- C2H8ClN (space group C2/m): rVV10 computed minimum direct band gap 5.346 eV
- LaHO2 (space group P21/m), keeping the TbHO2 lattice: HISS computed band gap Eg 6.17 eV
- Rh2FeSe6 (space group C2/m): PBEsol+DMFT highest long-lived on-site d-electron moment in the paramagnetic (PM) phase 0.166 μB, largest instantaneous d-electron local moment 1.576 μB, ratio of the quasiparticle effective mass to the band mass 1.134
- C10H12N2 (space group Cc), at p = 2 GPa: r2SCAN+D3(BJ) (remark: doubtful) unit-cell edge length b 16.60 angstrom; vs measured: C10H12N2 (Cc): a = 5.113, b = 16.402, c = 10.171 Å (single crystal, 100 K, single-crystal X-ray diffraction, on the paper's own axes)
- ordered Sn0.5Ge0.5S2, 2D form, keeping the SnGeSe4 lattice: HSE06 hybrid DFT computed minimum direct band gap 2.072 eV
- RuGa2 (space group P4/mmm): HSE06 hybrid DFT formation energy from the elements -0.44 eV atom⁻¹; vs measured: RuGa2 (Fddd): formation enthalpy -123 kJ/mol (powder, high-temperature direct synthesis calorimetry)
- Sr6IrO (space group P-31m): r2SCAN meta-GGA density of states within about 0.2 eV of the Fermi energy 0.625 states/eV per atom
- Co5Ti6 (space group Immm), on the lattice of Co5Al6: r2SCAN meta-GGA bulk modulus B0 253 GPa
- Pt2Te (space group P63/mmc): HSE06 hybrid DFT computed band gap Eg 0.00 eV
- Ni3AgSn2Sb (space group Cm): MACE-MPA-0 (machine-learned potential) bulk modulus B0 88 GPa
- C4H4I2ZnN2 (space group Imma), at p = 3 GPa: PET-OMat-S+D3(BJ) (machine-learned potential) cell volume per atom 12.8 Å^3/atom
- Ta2PdS6 (space group C2/m), under biaxial strain of +2% in the (100) plane: HSE06+D3(BJ) cell volume per atom 18.7 Å^3/atom; vs measured: unstrained Ta2PdS6 (C2/m): volume 19.25 Å³/atom (diffraction)